Task: estimate the RPA@r2SCAN result for NaNbO3 [Pm-3m].
Answer: formation energy from the elements -2.63 eV atom⁻¹
Experiment gives NaNbO3 (rhombic, Pbcm) a formation enthalpy of -1325 kJ/mol (298 K).

Q: What does MACE-MPA-0 (machine-learned potential) give for PdPtSi [P4/nmm]?
A: The formation energy from the elements is -0.63 eV atom⁻¹.

Task: estimate the PBEsol result for Ba3Ca4Si2Sn2Sr [Pm] (1/1 superlattice).
Answer: atomic volume 33.7 Å3/atom

Q: What does PBEsol give for ordered ZnSe0.5S0.5 [P3m1] (2/2 superlattice)?
A: The atomic volume is 20.8 Å3/atom.

Q: What does PBEsol give for AuNi4 [Immm]?
A: The density of states within about 0.4 eV of the Fermi energy is 1.504 states/eV per atom, the spin polarisation near the Fermi level is -60.15 % and the highest spin moment of any atom is 0.644 Bohr magnetons.

Q: What does PBEsol give for In2BrCl [Pmmn] (4 + 4 superlattice) (remark: doubtful)?
A: The harmonic mean of the directional hole effective masses is 0.252 m₀.

Task: estimate the MACE-MPA-0 (machine-learned potential) result for Pt4Ag2InGa [P4/mmm] (1 + 1 superlattice).
Answer: incompressibility 144 GPa

Task: estimate the PBEsol result for CrB-type nickel monoboride.
Answer: elastic Debye temperature θ_D 674.8 K

Q: What does SevenNet-0 (machine-learned potential) give for Bi2CuFe3Sb2Te4 [Pm] (1/1 superlattice) (remark: not the ground state; doubtful: it relaxed to a cell whose proportions differ from the given one's by over 8%)?
A: The atomic volume is 31.1 Å3/atom.

Task: estimate the HLE17 result for GeHfO8Zr2 [P-1] (2/2 superlattice).
Answer: onset of the high-absorption region (α ≥ 10/μm) 4.624 eV, optical reflectance for 589 nm light 13.99 %, real refractive index (589 nm) 2.195, optical constant k at λ = 589 nm 0.000, real refractive index (193 nm) 2.675 and optical constant k at λ = 193 nm 0.978

Q: What does PBEsol give for B19′ NiTi?
A: The mean Ti–neighbor distance (7 nearest neighbors) is 2.527 angstrom.

Task: estimate the HSE06 result for GaNZr3 [Cmcm] (remark: doubtful: it includes the strain energy of another functional's geometry).
Answer: formation energy from the elements -1.19 eV atom⁻¹

Task: estimate the HSE06 result for CdMgNSc [P2/m] (1/1 superlattice).
Answer: calculated band gap 0.00 eV

Task: estimate the PET-OMat-S (machine-learned potential) result for B3NbTa [Amm2] (1/1 superlattice).
Answer: formation energy from the elements -0.74 eV atom⁻¹

Q: What does PET-OMAD-S (machine-learned potential) give for AuLiSe [Cmcm]?
A: The formation energy from the elements is -0.57 eV atom⁻¹.

Q: What does PBEsol give for TbYCuInC [Pmm2] (2 + 2 superlattice)?
A: The mean Tb–neighbor distance (2 nearest neighbors) is 2.450 angstrom.

Q: What does PBEsol give for Co2HfIn2Pd2Ti [P4/nmm] (2/2 superlattice)?
A: The atomic volume is 15.3 Å3/atom.

Q: What does MACE-MPA-0 (machine-learned potential) give for D019 Ir3W?
A: The atomic volume is 14.7 Å3/atom.
When Ir3W (P63/mmc) is measured, the volume is 14.35 Å³/atom (diffraction).

Task: estimate the MACE-MPA-0 (machine-learned potential) result for K6OSe2 [P-3m1].
Answer: atomic volume 29.4 Å3/atom

Task: estimate the PET-OMAD-S (machine-learned potential) result for P2ScZr3 [I4mm].
Answer: formation energy from the elements -1.13 eV atom⁻¹

Q: What does PET-OMat-S (machine-learned potential) give for CCdHfZr [Amm2] (1/1 superlattice)?
A: The elastic Debye temperature θ_D is 350.1 K.

Task: estimate the PBEsol result for Al2LuNi [Cmcm].
Answer: density of states within about 0.4 eV of the Fermi energy 0.433 states/eV per atom

Task: estimate the PBEsol+SOC result for AuCuTi [P6/mmm] (2/2 superlattice).
Answer: density of states within about 0.4 eV of the Fermi energy 0.737 states/eV per atom

Q: What does HSE06 give for InO3Sb [R3c] (remark: doubtful)?
A: The atomic volume is 15.9 Å3/atom.